CoIn3 (P42/mnm): theory against experiment

Lattice constant c: calculated: LDA 6.923 Å; GGA-PBEsol 6.999 Å; r²SCAN 7.083 Å; GGA-PBE 7.139 Å | measured: 7.091 Å (single crystal, single-crystal XRD); 7.094 Å (diffraction); 7.092 Å (diffraction)
Lattice constant a: calculated: GGA-PBEsol 6.759 Å; GGA-PBE 6.874 Å; r²SCAN 6.811 Å; LDA 6.702 Å | measured: 6.828 Å (single crystal, single-crystal XRD); 6.829 Å (diffraction); 6.834 Å (diffraction)
Volume: calculated: PET-MAD-S 1.6 (machine-learned potential) 20.42 Å³/atom; LDA 19.43 Å³/atom; GGA-PBE 21.08 Å³/atom; r2SCAN+rVV10 20.17 Å³/atom; SevenNet-l3i5 (machine-learned potential) 21.3 Å³/atom; PET-OMAD-S (machine-learned potential) 20.07 Å³/atom; SevenNet-0 (machine-learned potential) 21.37 Å³/atom; r²SCAN 20.49 Å³/atom; PET-OMat-S (machine-learned potential) 21.18 Å³/atom; GGA-PBEsol 20.06 Å³/atom; revTPSS 19.84 Å³/atom | measured: 20.70 Å³/atom (diffraction)